First-principles data

[PET-OMAD-S (machine-learned potential)] fluorite-type PtSn2 (Fm-3m): V/N = 22 A^3/atom [experimental value: volume 22.25 Å³/atom (diffraction)]
[LDA] GaGeV₄ (P4/mmm, #123), biaxial ε_∥ = +2%, (001) plane: V/N = 13 A^3/atom
[MS-PBEl] CaInLaZn (F-43m, #216): V/N = 28 A^3/atom
[Stillinger-Weber (force field)] CdHg₂SSeTe (P2₁, #4): V/N = 29 A^3/atom
[r2SCAN] Te₂Zr (P2₁/m, #11): V/N = 30 A^3/atom
[SevenNet-0 (machine-learned potential)] BaN2 (C2/c): V/N = 19 A^3/atom [experimental value: volume 18.37 Å³/atom (295 K, diffraction)]
[HSE06] Ca₂CsRbSb₂ (P4mm, #99): V/N = 43 A^3/atom
[PBEsol] Nb4MoSi (Cmmm): V/N = 16 A^3/atom
[r2SCAN+D3(BJ)] K₂NaP (Fm-3m, #225): V/N = 28 A^3/atom
[r2SCAN] CdPPt₅ (P4/mmm, #123): V/N = 16 A^3/atom
[MS1] AsIn₄PSb₂ (Pmm2, #25), pressurized to 6 GPa: V/N = 28 A^3/atom
[LDA] TaMoN2 (Cmc21): V/N = 10 A^3/atom
[PET-OMAD-S (machine-learned potential)] AlPt₂Ta (Pmm2, #25): V/N = 15 A^3/atom
[HSE06] AuAt (F-43m): V/N = 37 A^3/atom
[SevenNet-l3i5 (machine-learned potential)] Ca2Zn2OSe2F2 (I4/mmm): V/N = 17 A^3/atom
[r2SCAN] BiCuSnTe (R3m, #160): V/N = 31 A^3/atom